First-principles data

With PET-MAD-S 1.6 (machine-learned potential), we obtain for hexagonal InAs (space group P6₃/mmc, No. 194) a shear modulus (Hill average) of 14.10 GPa, a Young's modulus (Hill average) of 39.52 GPa, an energy relative to the zinc blende structure of 295.6 meV/atom, a Poisson's ratio (Hill average) of 0.402, a longitudinal speed of sound in a polycrystal of 3.560 km/s and a transverse speed of sound in a polycrystal of 1.444 km/s. Experimentally, InAs (F-43m) has a Young's modulus of 76 GPa (polycrystal), a Poisson's ratio of 0.28 (polycrystal), a longitudinal speed of sound of 4.35 km/s and a transverse speed of sound of 2.35 km/s. Experimentally, InAs (zincblende, F-43m) has a shear modulus of 31.4 GPa (isotropic polycrystal average).
With GGA-PBEsol, we obtain for SnGeSi2O8 (space group P3m1) a volume of 20.4 Å³ per atom.
With GGA-PBEsol, we obtain for K2NiF4-type Ca₂SiO₄ (-1% biaxial strain in the (110) plane) a strain normal to the (110) plane of 0.489 %.
With MACE-MPA-0 (machine-learned potential), we obtain for tetragonal RbCuTiN₂ (space group P4̄m2, No. 115) a lowest optical phonon at the zone centre (negative if imaginary) of 49.42 cm⁻¹.
Calculations on CaGa2SnO6 (space group R-3) (at 3 GPa) with PBE0@PBE yield a calculated smallest direct gap of 5.964 eV.
With GGA-PBE, we obtain for monoclinic CoCu₃Al₅ (space group P2/m, No. 10) (at 2 GPa) a net moment of 0.05 μB per atom.
With PET-OMat-S (machine-learned potential), we obtain for LiAlTe2 (space group R3m) a lowest optical phonon at the zone centre (negative if imaginary) of 35.87 cm⁻¹.
With WC, we obtain for cubic InSe (space group F4̄3m, No. 216) (remark: doubtful: it includes the strain energy of another functional's geometry) an energy relative to the P-6m2 structure of 259.6 meV/atom.
With GGA-PBE, we obtain for rhombohedral ordered NiGe₀.₂₅Si₀.₇₅ (space group R3, No. 146) (+0.5% biaxial strain in the (0001) plane) a density of states within about 0.2 eV of the Fermi level of 0.340 states/eV per atom.
With SevenNet-0 (machine-learned potential), we obtain for tetragonal LuYAl₂O₆ (space group P4/mmm, No. 123) a volume of 10.1 Å³ per atom.
Calculations on orthorhombic WO₃ (space group Cmcm, No. 63) (+1.5% shear strain between [001] and [100]) with GGA-PBE yield an energy relative to the unstrained cell of 0.655 meV/atom and a shear stress of 0.957 GPa.
Calculations on a two-dimensional (2D) nanosheet of ordered TiS₁.₅Se₀.₅ with GGA-PBEsol yield an ionization potential of 6.22 eV.
With HSE, we obtain for Cd2Zn2Se3Te (space group Pm) a calculated band gap of 1.77 eV.
With GGA-PBEsol, we obtain for HfZrO4 (space group P-4m2) (+1.5% biaxial strain in the (100) plane) (remark: without LO-TO splitting) a top optical phonon of 648 cm⁻¹.
Calculations on SiSn (space group P-3m1) with GGA-PBE yield a density of states within about 0.4 eV of the Fermi level of 0.161 states/eV per atom.
Calculations on FeCo3 (space group P4/mmm) with EAM (force field) yield an energy relative to the Cmmm structure of 5.00 meV/atom.
With RPBE, we obtain for ZrO2 (space group Pca21) a lowest optical phonon at the zone centre (negative if imaginary) of 111.2 cm⁻¹, a mean electronic relative permittivity of 5.415 and a long-wavelength refractive index (mean over directions) of 2.327. Experimentally, ZrO2 (phase not stated) has an electronic permittivity of 4.8 (refractive index squared) and a refractive index of 2.13.
With PBEsol0, we obtain for monoclinic ordered SnS₁.₂₅Se₀.₇₅ (space group Cm, No. 8) (Cm order with 54% unlike pairs) a calculated smallest direct gap of 2.220 eV. Measurements on SnS1.25Se0.75 (alloy, P-3m1) find an optical gap of 1.71 eV (300 K, piezoreflectance).
With MACE-MPA-0 (machine-learned potential), we obtain for tetragonal SrMnPbBi (space group I4/mmm, No. 139) (remark: not the ground state) a volume of 30.1 Å³ per atom.
With GGA-PBEsol, we obtain for tetragonal ordered Ga₀.₅Al₀.₅P (space group P4̄m2, No. 115) (remark: without LO-TO splitting) a top optical phonon of 434 cm⁻¹.
With GGA-PBEsol, we obtain for orthorhombic Mg₃PAs (space group Pmm2, No. 25) (+3% biaxial strain in the (010) plane, other dimensions held) a calculated smallest direct gap of 1.036 eV.
Calculations on BaSrV2S6 (space group P-6m2) with MACE-MPA-0 (machine-learned potential) yield a volume of 21.6 Å³ per atom.
Calculations on Ni3Si (space group Pm-3m) (at 5 GPa) with WC (remark: doubtful) yield a density of states within about 0.2 eV of the Fermi level of 0.442 states/eV per atom.
With WC, we obtain for rhombohedral Ti₃CN (space group R3̄, No. 148) a density of states within about 0.2 eV of the Fermi level of 0.725 states/eV per atom.